Simulation summary

formula; symmetry; case; method; calculated bandgap energy [eV]; experiment
CuPt-ordered In2SbAs; R3m; -; HSEsol; 0.00; InAs0.50Sb0.50 (alloy, zinc blende, F-43m): band gap 0.11 eV (film, 5 K, magneto-infrared transmission)
Sb4SSe2Te3; Cm, monoclinic; atomically thin sheet, layer count 2; HSE06@PBE; 0.58; -
zinc blende SiGe; -; (110)-oriented surface, 3.9 Å film with H-terminated surfaces; LDA; 2.08; Si0.5Ge0.5 (alloy, amorphous): optical gap 1.45 eV (film, hydrogenated a-Si,Ge:H, about 50 at.% Ge, glow discharge, Tauc plot)
ilmenite-type magnesium metasilicate; -; (10-11)-oriented surface, film 7.9 angstroms in thickness; PBE0@PBE; 5.56; bulk MgSiO3 (enstatite, Pbca): band gap 8.8 eV (300 K, normal-incidence specular reflectance)
SiGeN2O; P2_1, monoclinic; (100)-oriented surface, film 19.3 angstroms in thickness; HSE06@PBE; 4.30; -
arsenopyrite-type RuSbS; -; -; HSE06; 1.69; -
boron arsenide (BAs); P6_3/mmc, hexagonal; atomically thin sheet, layer count 3; HSE06; 0.40; bulk BAs (F-43m): band gap 1.8 eV (approximate value)
gallium(III) nitride (GaN); -; slab model of the (10-10) surface, thickness of about 8 Å, with substitution of the outermost Ga by In; LDA; 0.31; -
table salt (NaCl); -; slab model of the (001) surface, around 14 Å in thickness; HSE06@PBE; 6.36; -
KScSTe; R3m, rhombohedral; (11-20)-oriented surface, film 4.1 angstroms in thickness; PBE; 2.14; -
HfW2TiO8; Cmmm; -; PBEsol; 0.00; -
zinc telluride (ZnTe); F-43m, cubic; (110)-oriented surface, film 13.1 angstroms in thickness; HSEsol; 2.35; bulk ZnTe (F-43m): band gap 2.3 eV (300 K)
YBiGa2O6; R3, rhombohedral; -; PBE0@PBE; 4.73; -
magnesia (MgO); -; slab model of the (001) surface, around 10 Å in thickness; optB86b-vdW; 3.49; -
HfNbO4; Pmmn, orthorhombic; (010)-oriented surface, film 3.6 angstroms in thickness; LDA; 0.00; -
BaPbSr2Ti4O12; P4/mmm, tetragonal; -; AM05; 1.85; -
LaGa2; P6/mmm, hexagonal; -; PBE; 0.00; band gap 0 eV (a metal, no gap)
In2NP; P3m1; -; PBE+D3(BJ); 0.00; -
orthorhombic zinc monoarsenide; -; (001)-oriented surface, film 11.5 angstroms in thickness; PBE+D3; 0.57; bulk ZnAs (Pbca): band gap 0.9 eV (diffuse reflectance)
Li4Mg; C2/m, monoclinic; (100)-oriented surface, film 20.5 angstroms in thickness; PBEsol; 0.00; -
RuCuAl4; I422, tetragonal; (100)-oriented surface, film 9.0 angstroms in thickness; LDA; 0.00; -
hafnium germanate (HfGeO4); Cmmm, orthorhombic; -; HSE06@PBE; 3.35; -
tantalum(V) oxide (Ta2O5); Cmmm, orthorhombic; (010)-oriented surface, film 6.5 angstroms in thickness; PBE0@PBE; 4.45; bulk Ta2O5 (phase not stated): band gap 4.2 eV (300 K)
cubic antiperovskite Ba3NBi; -; -; HSE06; 0.34; -